Computed values

[HSEsol] Sc₃In₂AlN₆ (scandium indium aluminum nitride) in P3m1, +1.5% biaxial strain in the (0001) plane: computed smallest direct gap = 2.425 eV
[PBE0] GaP in F-43m, on the lattice of InP: computed smallest direct gap = 1.107 eV; vs experimental value: unstrained GaP (zincblende, F-43m): smallest direct gap 2.78 eV (300 K)
[HSE] Sn₂SSe in Pmn2₁: computed smallest direct gap = 1.417 eV
[GGA-PBE] BaSrHf2O6 in Fm-3m, at 7.5 GPa: computed smallest direct gap = 3.797 eV
[GGA-PBEsol] HfTi₃O₈ (hafnium titanium oxide) in P2/m: computed smallest direct gap = 1.906 eV
[HSE] Ta2O5 in Pmmn, +1.5% biaxial strain in the (001) plane: computed smallest direct gap = 4.209 eV; vs experimental value: unstrained Ta2O5 (Amm2): band gap 4.0 eV (powder, diffuse reflectance)
[LDA] Ga₄TeSe₃ in P3m1, -3% biaxial strain in the (0001) plane: computed smallest direct gap = 0.456 eV
[vdW-DF-cx] HfSSe in P2/m: computed smallest direct gap = 0.672 eV
[r²SCAN] WSSe, free-standing 2D crystal, -1.2% biaxial strain in its plane: computed smallest direct gap = 1.966 eV
[PBE0] HgTiO₃ (mercury titanium oxide) in R3̄c: computed smallest direct gap = 3.620 eV
[r2SCAN+rVV10] MgSn₂ZnO₄ (magnesium tin zinc oxide) in I4mm: computed smallest direct gap = 1.711 eV
[GW (G₀W₀@PBE)] rutile TiO2 in P42/mnm, +0.75% biaxial strain in the (001) plane: computed smallest direct gap = 3.239 eV; vs experimental value: unstrained TiO2 (rutile, P42/mnm): smallest direct gap 3.2 eV
[PBE0@PBE] Sn₂Ge₃SiN₈ in Pm, +1% biaxial strain in the (001) plane: computed smallest direct gap = 3.122 eV
[GGA-PBEsol] AlTaO₄ (aluminum tantalum oxide) in I4̄m2: computed smallest direct gap = 2.516 eV
[HSEsol] ScPb₂NbO₆ (scandium lead niobium oxide) in Amm2, +1% biaxial strain in the (100) plane: computed smallest direct gap = 3.796 eV; vs experimental value: unstrained ScPb2NbO6 (alloy, Pm-3m): band gap 3.2 eV (optical absorption edge)
[HSE06@PBE] Ga₂B₃N₃P₂ in Cm, at 5 GPa: computed smallest direct gap = 2.809 eV
[LDA] Sc3InYN5 in I4mm (remark: doubtful: the gap is so narrow that the bands may be crossed or inverted): computed smallest direct gap = 0.079 eV
[HSE06@PBE] HgZn₃Se₂Te₂ in Pmm2, +1% biaxial strain in the (001) plane, other dimensions held: computed smallest direct gap = 1.043 eV
[PBE0] Si₃Ge₅ in Cm: computed smallest direct gap = 1.508 eV
[PBE+D3] LuF3 in P-3c1, +3.6% uniaxial strain along [0001], other dimensions held: computed smallest direct gap = 7.888 eV
[WC] Pb₂HfSnO₆ (lead hafnium tin oxide) in P4mm: computed smallest direct gap = 2.520 eV
[HSE] YSc2Al2N5 in R-3m: computed smallest direct gap = 2.553 eV
[GGA-PBE] Al₂PAs in P3m1: computed smallest direct gap = 1.818 eV
[GGA-PBE] Zr₂Fe₄InAs (zirconium iron indium arsenide) in R3̄m, on the lattice of Ti2Fe4InAs (remark: doubtful: the gap is so narrow that the bands may be crossed or inverted): computed smallest direct gap = 0.059 eV
[HSE] InSb₃Te₆, free-standing 2D crystal, on the lattice of BiSb3Te6: computed smallest direct gap = 1.151 eV
[r²SCAN] RbLaS₂ (rubidium lanthanum sulfide) in R3̄m, +2% biaxial strain in the (0001) plane: computed smallest direct gap = 3.261 eV
[mBJ] tetragonal ZrO₂: computed smallest direct gap = 5.033 eV; vs experimental value: ZrO2 (tetragonal, P42/nmc): smallest direct gap 5.87 eV (film, nanostructure, 5 nm layers in Al2O3 nanolaminate, Al2O3 absorption subtracted, optical transmission and reflection)
[GW (G₀W₀@PBEsol)] 2H-AgAlO₂, +4.5% biaxial strain in the (0001) plane: computed smallest direct gap = 4.177 eV
[PBE0@PBE] IrHf₂NbO₈ (iridium hafnium niobium oxide) in Cmm2: computed smallest direct gap = 3.099 eV
[GGA-PBEsol] PbZrO₃ (lead zirconium oxide) in P4mm, +3.6% biaxial strain in the (100) plane, other dimensions held: computed smallest direct gap = 2.647 eV
[HSE06@PBE] InGa₂N₃ (indium gallium nitride) in Cm: computed smallest direct gap = 1.758 eV
[HSE] Bi₃GaO₆ (bismuth gallium oxide) in R3: computed smallest direct gap = 3.470 eV